We ran LDA on Ge5C3 (Cm) (+1.5% biaxial strain in the (001) plane) and found that its electronic DOS in a window of about ±0.2 eV centered on the Fermi energy is 0.118 states/eV per atom.
We ran PBE on Sr2Ag2AsBi (P-6m2, #187) and found that its volume per atom is 28.3 Å³ per atom.
We ran r²SCAN+SOC on Hf3ZrTi2N6 (P-1) (remark: doubtful: it includes the strain energy of another functional's geometry) and found that its ΔE_f is -1.89 eV atom⁻¹.
When SnSSe (Cm, #8) (Cm-ordered, unlike-pair fraction 42%) is calculated with PBE+D3(BJ), the energy measured from that of the Cm ordering with an unlike-pair fraction of 50% is 0.600 meV/atom.
We ran PBE+D3(BJ) on tungsten disulphide (P6_3/mmc, #194) ((0001) biaxial strain, ε_∥ = +3.6%, ε_⊥ = 0) and found that its mean nearest-neighbour distance is 2.434 Å, its smallest first-neighbour distance of tungsten is 2.434 Å and its longest W bond length in the first coordination shell is 2.434 Å.
We ran PBEsol on cubic perovskite barium titanium oxide (-1.6% isotropic strain within the (001) plane) (remark: doubtful) and found that its hole effective mass m_h* harmonically averaged over directions is 1.144 mₑ.
We ran GFN1-xTB (tight binding) on In3P2As (Imm2, #44) ([100] axis strained uniaxially by +3%) and found that its total energy per atom referenced to zero strain is 4.478 meV/atom and its uniaxial stress (tension positive) is 1.781 GPa.
When ZnAl2S4 (I-4) is calculated with PBE+D3, the theoretical electronic band gap is 3.24 eV. In experiments on ZnAl2S4 (spinel, Fd-3m), the band gap is 3.42 eV.
We ran PBEsol on NbCrC (P3m1, #156) (remark: doubtful: it includes the strain energy of another functional's geometry) and found that its ΔE_f is -0.27 eV atom⁻¹.
When Al2Cu3 (R-3m, #166) (in the unit cell of Co2Cu3) is calculated with PBEsol, the theoretical electronic band gap is 0.00 eV. When unstrained Al2Cu3 (δ) is measured, the band gap is 0 eV (metallic, no gap).
We ran PBE on tantalum(V) oxide (Pmmn, #59) (-1.5% isotropic strain within the (001) plane) and found that its volume per atom is 13.9 Å³ per atom. Experiment gives unstrained Ta2O5 (Pmmm) a volume of 12.73 Å³/atom (diffraction).
When Mg3Cd (Pm-3m, #221) ([001] axis strained uniaxially by +1.6%) is calculated with PBEsol, the volume per atom is 21.4 Å³ per atom.